DFT results

| Formula | Symmetry | System | Functional | Remark | Result | measured |
|---|---|---|---|---|---|---|
| CuLaSr2 | P4mm | - | HSE06 hybrid DFT | - | density of states within about 0.2 eV of the Fermi level 0.981 states/eV per atom | - |
| Cd2SSe | Cm | - | GLLB-SC | - | computed band gap 1.81 eV | - |
| CoMo2B2 | Immm | -0.5% biaxial strain in the (001) plane | DFT (PBEsol) | - | volume 10.0 Å³/atom | - |
| SnCd3STe3 | Pm | on the lattice of SnGe3STe3 | DFT (PBEsol) | without LO-TO splitting | top optical phonon 194 cm-1 | - |
| RbH | R3m | - | BLYP | - | volume 28.9 Å³/atom | RbH (Fm-3m): volume = 27.50 Å³/atom (diffraction) |
| MoSi | P213 | - | PBEsol+SOC | - | density of states within about 0.2 eV of the Fermi level 0.673 states/eV per atom | - |
| AlClBr2 | P1 | - | HSE06+D3(BJ) | - | volume 24.8 Å³/atom | - |
| AlSc2O | P63/mmc | - | r2SCAN meta-GGA | - | density 3.530 g/cm³; mean distance to the nearest neighbour 2.403 Å; lattice constant a 3.190 Å; lattice constant c 14.18 Å; mean distance from the O site to its 6 nearest neighbours 2.221 Å | - |